DFT results

| Formula | Space group | System | lab value | Method | Remark | Result |
|---|---|---|---|---|---|---|
| ReRh₂ intermetallic | Immm | - | - | DFT (PBEsol) | - | lowest optical phonon frequency at Γ (imaginary shown as negative) 140.4 1/cm |
| sodium silver phosphide Na₂AgP | Cmcm | - | - | PET-OMAD-S+D3(BJ) (machine-learned potential) | - | bulk modulus 40 GPa |
| Sr₂SbBr | I4₁/amd | - | - | DFT-LDA | - | formation enthalpy -1.6 eV atom⁻¹ |
| AlB₄N₅ | R3m | at 15 GPa | - | PET-OMAD-S (machine-learned potential) | - | κ_l,avg (300 K) 206.8 W/m-K; lattice thermal conductivity κ_⊥ (normal to c) at room temperature 275.6 W/m-K; average lattice thermal conductivity of the isotopically pure crystal at room temperature 249.3 W/m-K |
| Ga3AlPN3 | Pm | - | - | SevenNet-0 (machine-learned potential) | - | cell volume per atom 13 Å³/atom |
| geversite (PtSb₂) | - | - | density 10.97 g/cm³ (geversite, X-ray density), a = 6.44 Å (pyrite type) | r2SCAN meta-GGA | - | density 10.59 g/cm3; avg. NN distance r_NN 2.697 Å; a 6.504 Å; mean distance between the Sb site and its first-shell neighbors 2.697 Å |
| magnesium arsenide MgAs₂ | I4₁22 | - | - | revTPSS | - | formation enthalpy -0.4 eV atom⁻¹ |
| stannite Cu₂CdSnSe₄ | - | -2.4% (100) biaxial strain | - | r2SCAN meta-GGA | - | strain energy E_s 5.516 meV per atom; mean biaxial stress (tension positive) -1.532 GPa |
| Cs2KMoBrF5 | I4mm | +1.5% biaxial strain in the (001) plane | - | DFT (PBEsol) | - | lowest optical phonon frequency at Γ (imaginary shown as negative) 48.86 1/cm |
| lithium oxide Li₂O | P4₂/mnm | -3.6% (110) biaxial strain | unstrained Li2O (Fm-3m): electronic permittivity 2.68 (infrared reflectivity), refractive index 1.644 (at 589 nm, handbook value) | r²SCAN+D3(BJ)-ATM | - | lowest optical phonon frequency at Γ (imaginary shown as negative) 99.11 1/cm; mean clamped-ion dielectric constant 2.813; directionally averaged long-wavelength refractive index 1.677 |
| copper mercury oxide Cu₂HgO₃ | R3̄m | - | - | DFT-LDA | doubtful: it includes the strain energy of another functional's geometry | formation enthalpy -0.6 eV atom⁻¹ |
| ordered ZnS₀.₂Te₀.₈ | R3m | +3.38% shear, axes [112̄0] and [0001] | - | HSE06 hybrid DFT | without LO-TO splitting | maximum zone-center phonon frequency (no LO-TO splitting) 305 1/cm |
| Ba₄PoTe₃ | Pm3̄m | +1.6% (001) biaxial strain | - | r2SCAN meta-GGA | - | cell volume per atom 46 Å³/atom |
| MgSnP₂O₈ | C2/m | -1.5% (100) biaxial strain, out-of-plane dimension fixed | - | DFT (PBEsol) | - | lowest optical phonon frequency at Γ (imaginary shown as negative) 148.7 1/cm; mean clamped-ion dielectric constant 3.116; directionally averaged long-wavelength refractive index 1.765 |
| rubidium gold bromide Rb₂AuBr | R3̄m | keeping the Rb₂AuCl lattice | - | DFT (PBEsol) | without LO-TO splitting | maximum zone-center phonon frequency (no LO-TO splitting) 99 1/cm |
| Ta₂Mn₃Be intermetallic | R3̄m | - | - | MACE-MPA-0 (machine-learned potential) | - | elastic stiffness coefficient c44 50.27 GPa; Poisson's ratio ν_H in the Hill approximation 0.365; longitudinal wave velocity of the polycrystalline aggregate 4.770 km/s; S-wave velocity of the polycrystalline material 2.198 km/s; Debye temperature from elastic constants 316.9 K |